Calculations on Sr6TaO8 (Fm-3m) (-1% biaxial strain in the (001) plane) with r²SCAN yield a theoretical band gap of 0.00 eV. Calculations on tetragonal BaAgSbO4 (P-42c, tetragonal) with r²SCAN yield a theoretical band gap of 1.81 eV. Calculations on orthorhombic Fr8ZrSnTe8 (Amm2, orthorhombic) with GGA-PBEsol yield a theoretical band gap of 1.37 eV. With r²SCAN, we obtain for tetragonal CuRuSi2 (P4/mmm, tetragonal) (lattice parameters set to CuRuAl2 values) a theoretical band gap of 0.00 eV. Calculations on triclinic C4H12F4O2Te2Pb2 (P-1, triclinic) (at 4.5 GPa) with SG4 yield a theoretical band gap of 2.93 eV. With r2SCAN+D3(BJ), we obtain for orthorhombic C6H2I2N2O (P212121, orthorhombic) a theoretical band gap of 1.81 eV. Calculations on orthorhombic TiSiGe (Amm2, orthorhombic) ((010)-plane biaxial strain: +1.5%, cell clamped out of plane) with HISS yield a theoretical band gap of 0.00 eV. Calculations on orthorhombic FeAu2In (Pmmm, orthorhombic) (uniaxially strained by +1.5% along [100]) with HSE yield a theoretical band gap of 0.00 eV. With PBEsol+DMFT, we obtain for Ca2RhZnO6 (C2/m) a theoretical band gap of 0.00 eV. With r²SCAN, we obtain for InGa2NAsP (Pm) (Pm order with 56% unlike pairs) a theoretical band gap of 0.00 eV. With HSE03, we obtain for tetragonal YTiNbIr2 (I-4m2, tetragonal) a theoretical band gap of 0.00 eV. Calculations on LaInWO6 (P312) with GW (G0W0 from r2SCAN) yield a theoretical band gap of 4.30 eV. When As2Se3 (amorphous) is measured, the optical gap is 1.73 eV (optical absorption and reflectivity). With PBE0, we obtain for As2Se3 (C2/m) a theoretical band gap of 1.61 eV. With PBEsol+D3(BJ), we obtain for trigonal InGa3Sb2As2 (P3m1, trigonal) a theoretical band gap of 0.00 eV. With HSE06+D3, we obtain for monoclinic C4H9NO4Se (Pc, monoclinic) (at 4 GPa) a theoretical band gap of 4.92 eV. With GGA-PBEsol, we obtain for Ruddlesden-Popper Ba2SnO4 (under +1.5% shear between [110] and [001]) a theoretical band gap of 2.76 eV. With SCAN+rVV10, we obtain for monoclinic Ca2HfZrSb4 (P2/m, monoclinic) a theoretical band gap of 0.00 eV. Calculations on hexagonal Zr4NiGaN2 (P-6m2, hexagonal) ((0001) in-plane biaxial strain of +1.5%) with r²SCAN yield a theoretical band gap of 0.00 eV. Calculations on orthorhombic TiFe2B4 (Immm, orthorhombic) with SCAN+rVV10 yield a theoretical band gap of 0.00 eV. In the lab, unstrained BaTiO3 (P4mm) shows a band gap of 3.2 eV. Calculations on BaTiO3 (Amm2) (+5.4% shear strain between [001] and [010]) with HSE yield a theoretical band gap of 3.50 eV. Calculations on orthorhombic HfSnS2Te2 (Imma, orthorhombic) ((001) in-plane biaxial strain of +2.4%) with GGA-PBEsol yield a theoretical band gap of 0.00 eV. Calculations on trigonal In2Al6Sb5As3 (P3m1, trigonal) ((0001)-plane biaxial strain: -1.5%, cell clamped out of plane) with LDA yield a theoretical band gap of 0.00 eV. Calculations on RbAg3S2 (C2/m) with HSE yield a theoretical band gap of 1.19 eV. With r2SCAN+D3(BJ), we obtain for rhombohedral Mg4Au3Sn (R-3m, rhombohedral) (lattice parameters set to Mg4Au3Ga values) a theoretical band gap of 0.00 eV. Calculations on Ge3Nb3N4O6 (Amm2) with r²SCAN yield a theoretical band gap of 0.00 eV. With r²SCAN, we obtain for tetragonal Ti3Fe2Pd (P4/mmm, tetragonal) ((001)-plane biaxial strain: +3%, cell clamped out of plane) a theoretical band gap of 0.00 eV. Calculations on B2PN (Cmm2) (Pmm2 order with 67% unlike pairs) with HSE yield a theoretical band gap of 1.38 eV. Calculations on monoclinic Ag4SiGeSe2Te4 (Cm, monoclinic) with r2SCAN-L yield a theoretical band gap of 0.21 eV. With PBE0, we obtain for monoclinic PbGe2Cl6 (C2/m, monoclinic) (uniaxially strained by -2% along [100]) a theoretical band gap of 4.42 eV. Calculations on tetragonal Mo2CrPtN (P4/mmm, tetragonal) with AM05+SOC yield a theoretical band gap of 0.00 eV. Calculations on UFeS3 (Cmcm) (+1.6% uniaxial strain along [001]) with r²SCAN (remark: doubtful: it relaxed to a cell whose proportions differ from the given one's by over 8%) yield a theoretical band gap of 0.00 eV. With HSE06+D3, we obtain for monoclinic C12H14N4O2 (P21/c, monoclinic) (at 4.5 GPa) a theoretical band gap of 4.06 eV.